Computed values

| crystal | space group | case | theory | remark | result | measured |
|---|---|---|---|---|---|---|
| triclinic C12H4I4O2S4 | #2 | external pressure of 3 GPa | r2SCAN+D4 | - | volume 15 Å3/atom | C12H4I4O2S4 (P-1) at ambient pressure: volume = 17.76 Å³/atom (300 K, diffraction) |
| cubic ZrPbO3 | - | - | DFT (PBEsol) | - | volume 14 Å3/atom | ZrPbO3 (Pbam): volume = 14.25 Å³/atom (300 K, diffraction) |
| trigonal AlWV | #156 | - | r2SCAN meta-GGA | - | ΔE_f -0.2 eV/atom | - |
| tetragonal Al2BP2As | #119 | - | PET-OMat-S (machine-learned potential) | - | single-crystal elastic constant C44 59.60 GPa; Voigt-Reuss-Hill Poisson ratio ν_VRH 0.262; empirical Vickers hardness estimate 7.917 GPa; longitudinal wave speed c_L in a polycrystal 7.309 km s⁻¹; v_t (polycrystal) 4.152 km s⁻¹; θ_D from elastic constants 521.0 K | - |
| hexagonal AlInS3 | #194 | - | r2SCAN meta-GGA | doubtful: it includes the strain energy of another functional's geometry | ΔE_f -0.9 eV/atom | - |
| trigonal Pt3VSe6Te2 | #156 | +1% [11-20] uniaxial strain | rev-vdW-DF2 | - | net magnetization 0.1 μ_B/atom | - |
| perovskite TiCaO3 | #62 | - | DD-r2SCANH | - | theoretical band gap 4.4 eV | band gap = 3.4 eV (n-type) |
| trigonal Al2Mn3PdZr2 | #156 | nonmagnetic calculation | r2SCAN meta-GGA | - | theoretical band gap 0.0 eV | - |